DFT results

RPBE gives a (110) surface slab of TiO2 (about 8 Å thick, with Se for the outermost O) a calculated bandgap of 0.00 eV.
hybrid DFT (HSE06) gives a 2D sheet of Bi2Sb2SeTe5 (space group Pm) (3 layers) a calculated bandgap of 0.53 eV.
DFT-PBEsol gives the (11-20) Be2Co4GaGe surface (space group R-3m) (3.8 Å film) a calculated bandgap of 0.00 eV.
SCAN predicts that Cd2HgSeTe2 (space group P3m1) has a calculated bandgap of 0.00 eV.
SCAN gives a 2D sheet of Ge4S2SeTe (space group Cm) (1 layer) a calculated bandgap of 1.09 eV.
HSE06@PBE gives Mg6GaAl3O12 (space group Cm) a calculated bandgap of 4.89 eV.
rSCAN gives half-Heusler LiZnAs (space group F-43m) a calculated bandgap of 1.01 eV. Experimentally, it has a band gap of 1.51 eV (300 K, optical absorption edge).
DFT (LDA) gives NbN (space group I41md) a calculated bandgap of 0.25 eV. In the lab, NbN (δ, cubic, Fm-3m) shows a band gap of 0 eV (a metal, no gap).
HSE06@PBE gives CdHgZnTe3 (space group Imm2) a calculated bandgap of 1.05 eV.
rSCAN gives CaF2-type CoSi2 a calculated bandgap of 0.00 eV.
DFT-PBE predicts that the (1 1 0) HfTi3 surface (space group P4/mmm) (10.6 Å film) has a calculated bandgap of 0.00 eV.
hybrid DFT (HSE06) gives YScNb2O8 (space group P2) a calculated bandgap of 4.89 eV.
HSEsol gives the (11-20) AlB2P3 surface (space group P3m1) (6.8 Å film) a calculated bandgap of 1.40 eV.
PBE+D3 predicts that Al3In2P3Sb2 (space group Cm) has a calculated bandgap of 0.92 eV.
DFT-PBE predicts that the (1 0 0) Hf2GeSi3 surface (space group C2) (4.4 Å film) has a calculated bandgap of 0.00 eV.
PBE+U gives the (1 0 0) HfTiO4 surface (space group I-4m2) (3.9 Å film) a calculated bandgap of 4.01 eV. As measured, HfTiO4 (orthorhombic, Pbcn) has an optical gap of 3.42 eV (film, annealed, indirect allowed transition, XPS Hf:Ti 0.38:0.62, optical absorption).
HSE06@PBE gives the (010) surface of ZnSiPAs (space group Cc) (11.6 Å film) a calculated bandgap of 1.44 eV.
GW (G₀W₀@PBE) gives MgCdF4 (space group P4/mmm) a calculated bandgap of 6.90 eV.
HSE06@PBE gives a (100) surface slab of SnSiO4 (about 9 Å thick (on the ordered crystal's own axes), with Se for the outermost O) a calculated bandgap of 0.90 eV.
DFT (r2SCAN) predicts that Ag2InGaTe4 (space group I-4) has a calculated bandgap of 0.66 eV. Measurements on AgGa0.5In0.5Te2 (alloy, I-42d) find a band gap of 1.16 eV (film, 295 K, optical absorption edge).
HSE06@PBE gives a 2D sheet of In2SeS (space group R3m) (1 layer) a calculated bandgap of 2.45 eV.
DFT-PBEsol predicts that ZnHfO2F2 (space group Cm) has a calculated bandgap of 3.62 eV.
DFT-PBEsol gives VSn2S2Se4 (space group C2/m) a calculated bandgap of 0.00 eV.
PBE+D3(BJ) gives In4Sb3As (space group P-43m) a calculated bandgap of 0.00 eV.
PBE0@PBE gives the (0 1 0) Ga4AlAs5 surface (space group Cm) (8.2 Å film) a calculated bandgap of 2.42 eV. As measured, Al0.2Ga0.8As (alloy, F-43m) has a band gap of 1.7 eV (film, host layers of quantum well solar cell).
optB88-vdW gives Ag4Cu4Zn3Cd (space group Pmm2) a calculated bandgap of 0.00 eV.
HSE06+D3(BJ) gives CdZnTe2 (space group R3m) a calculated bandgap of 1.45 eV.
PBE0@PBE predicts that the (0001) Y2O3 surface (space group R-3c) (7.5 Å film) has a calculated bandgap of 5.02 eV. When bulk Y2O3 (Ia-3) is measured, the band gap is 5.6 eV (approximate value).
DFT (r2SCAN) gives the (11-20) AgBiPI surface (space group R3m) (8.1 Å film) a calculated bandgap of 0.86 eV.
HSE06@PBE predicts that a 2D sheet of BiSbSTe2 (space group R3m) (1 layer) has a calculated bandgap of 1.24 eV.
DFT (r2SCAN) predicts that the (11-20) Ga3AlAs4 surface (space group R3m) (8.0 Å film) has a calculated bandgap of 1.29 eV. Experimentally, Ga0.75Al0.25As (alloy, F-43m) has a band gap of 1.81 eV (film, 300 K, direct, reflectivity).
DFT (LDA) predicts that CsCl-type CsAu has a calculated bandgap of 0.63 eV. Measurements on CsAu (Pm-3m) find an optical gap of 2.5 eV (strong excitonic absorption threshold, weaker absorption at lower energies, optical absorption).